First-principles data

anisotropic Eliashberg theory in r2SCAN predicts that Ti2Ga3Al [I-4m2] (spin-orbit: if heavy) has an anisotropic Eliashberg T_c (r2SCAN, with any spin-orbit correction) of 0.0 K.
HSE06 gives Ga4SnSb2Te [I-42m] a computed bandgap of 0.68 eV.
derived from AMSET without the carriers' screening of phonons (r2SCAN's bands fitted to HSE06's, with spin-orbit coupling), and from the phonons' Boltzmann equation (r2SCAN) predicts that Ga₂AlN₃ [Imm2, orthorhombic] has a dimensionless figure of merit at 600 K, optimized over hole concentration, with the phonon thermal conductivity scaled from 300 K of 0.0174.
the Boltzmann equation for a metal (on r2SCAN's electron-phonon coupling, with PBEsol's spin-orbit correction) gives La₃SbO [Pm3̄m, cubic] an electron λ_mfp (300 K, r2SCAN, any SOC correction applied) of 2.0 nm, a ρ_ph(300 K) from r2SCAN with any SOC correction of 55.36 μΩ·cm, a ρ(300 K) for 8 nm × 8 nm wire (r2SCAN, SOC-corrected where applicable) of 64.7 μΩ·cm, a τ_Drude (300 K, r2SCAN, SOC-corrected where applicable) of 3.2 fs, a resistivity anisotropy ρ_max/ρ_min (r2SCAN, with any spin-orbit correction) of 1.00 and a minimum over directions of the phonon-limited resistivity ρ at room temperature (r2SCAN, with SOC correction if any) of 55.36 μΩ·cm.
evGW0 predicts that GaSiO₃ [P3̄1m, trigonal] has a computed bandgap of 6.71 eV.
r2SCAN+rVV10 gives InSb₂Te [P3̄m1, trigonal] a net magnetization of 0.00 μ_B/atom.
PBE0 gives ilmenite-type MgSnO3 [R-3] a computed smallest direct band-gap energy E_g,dir of 5.55 eV, a theoretical density of 5.64 g/cm3 and an energy relative to the most stable decomposition products of 15 meV atom⁻¹.
r2SCANh predicts that Li3Nb7O19 [P63/m] has a high-frequency dielectric constant of 5.39, a frequency of the lowest-lying optic mode at the zone centre of -219 1/cm and a maximum zone-center phonon frequency with LO-TO splitting of 995 1/cm.
r2SCAN+U gives NaNi(SO₄)F [C2/c, monoclinic] a bulk modulus of 75 GPa.
Pollmann-Büttner model on r2SCAN+rVV10, with the ions' screening gives RbIrS₂ [R3̄m, rhombohedral] a binding energy of the direct exciton including lattice screening of 0.0571 eV and an exciton radius for the direct transition with phonon screening of 13.5 Å.
r²SCAN predicts that Pd2Ga [Pnma] has a theoretical density of 10.71 g/cm3, an energy relative to the most stable decomposition products of -35 meV atom⁻¹, a cohesion energy of 4.32 eV/atom and a density of states at the Fermi level of 0.40 per eV per atom.
r²SCAN predicts that the (110) surface of CuCdAlS₃ [C222₁, orthorhombic] has a surface energy γ of 0.50 J/m².
r²SCAN predicts that calcite-type cobalt carbonate has a mean atomic volume of 9.2 Å³/atom. As measured, it has a volume of 9.37 Å³/atom (diffraction).
r2SCAN+U gives BaSrCu₄V₄O₁₆ [I4̄2d, tetragonal] a mean atomic volume of 12.6 Å³/atom.
r²SCAN gives InSnTe₂ [R3̄m, rhombohedral] a lowest principal value of ρ_e-ph at room temperature from the r2SCAN functional of 55.69 μΩ·cm, a maximum-to-minimum directional resistivity ratio from the r²SCAN functional of 1.11, a phonon contribution to the resistivity at 77 K (Ziman formula, r2SCAN meta-GGA) of 13.62 μΩ·cm, a temperature coefficient of the phonon-limited resistivity at room temperature in r2SCAN of 0.339 % per K, a τ_Drude (300 K, r2SCAN) of 3.8 fs and a ħω_p (r²SCAN) of 4.67 eV.
r²SCAN predicts that Dy₂Co₅B₄ [Fmmm, orthorhombic] (remark: 4f levels left out) has a computed bandgap of 0.00 eV.